DFT results

* C₃₈H₂₂ (P2₁/c), 2 GPa: r²SCAN+D3(BJ) (remark: doubtful: two programs disagree under rVV10) electron band mass 2.68 m₀
* PbGeSi₄N₈ (I-4): DFT-PBEsol electron band mass 0.40 m₀
* chalcopyrite-type CuPN₂: mTASK electron band mass 0.37 m₀
* 2H-CuYO₂, (0001) biaxial strain, ε = -4.5%: DFT-r2SCAN electron band mass 0.68 m₀
* SrNa₄Te₂F₂ (P4/mmm): r²SCAN+D3(BJ) electron band mass 0.45 m₀
* C₂₂H₁₂N₂O₂S (P-1), 1 GPa: rev-vdW-DF2 (remark: doubtful) electron band mass 4.67 m₀
* C₁₀H₈Br₂Cl₂N₂Pt (P-1): r²SCAN+D3(BJ) electron band mass 3.25 m₀
* ZnPb₂Ge₂O₇ (P-42₁m), cell parameters taken from Ca₂ZnGe₂O₇: DFT-r2SCAN electron band mass 0.39 m₀
* C8H6I4 (P-1): rVV10 (remark: doubtful) electron band mass 5.07 m₀
* Mg₂Ba₂Sb₃ (C2/m), +1% strain applied along the [001] axis: DFT-r2SCAN (remark: doubtful) electron band mass 0.47 m₀
* Sc₃YBN₅ (Imm2): DFT-r2SCAN electron band mass 1.99 m₀
* C10H4Br2N4S4 (P21/c), at 4 GPa: rVV10 electron band mass 1.58 m₀
* CuAu-ordered In₀.₅Ga₀.₅P: DFT (LDA) electron band mass 0.06 m₀ [experiment: In0.5Ga0.5P (alloy, F-43m): electron mass 0.092 m_e (film, optically detected cyclotron resonance)]
* KScHfTiO6 (F-43m): DFT-r2SCAN electron band mass 0.77 m₀
* InWO₄ (P-3m1), (10-10) biaxial strain, ε = -1%: DFT-r2SCAN electron band mass 2.04 m₀
* CsBaH3 (Pm-3m): PBEsol+SOC electron band mass 0.48 m₀
* SnSrO₃ (Imma), +3.6% strain applied along the [010] axis: mTASK electron band mass 0.32 m₀
* CaMgPH (R-3m): DFT-HSE06 electron band mass 0.47 m₀
* AlB₄N₅ (I-4), uniaxial ε_[001] = +3%, ε⊥ = 0: GFN1-xTB (tight binding) electron band mass 1.68 m₀
* AlTlAgNaS₄ (I-4), cell parameters taken from CuAgTlAlS₄: DFT-r2SCAN electron band mass 0.33 m₀
* sulvanite-type NbCu₃S₄: optB88-vdW electron band mass 1.22 m₀
* CdZnMg₂O₄ (P1), ordered P1 structure: rev-vdW-DF2 electron band mass 0.24 m₀
* BiNO₂F₆ (Cmmm): HLE17 (remark: doubtful) electron band mass 8.04 m₀
* NaKPH (P3m1): AM05 electron band mass 0.27 m₀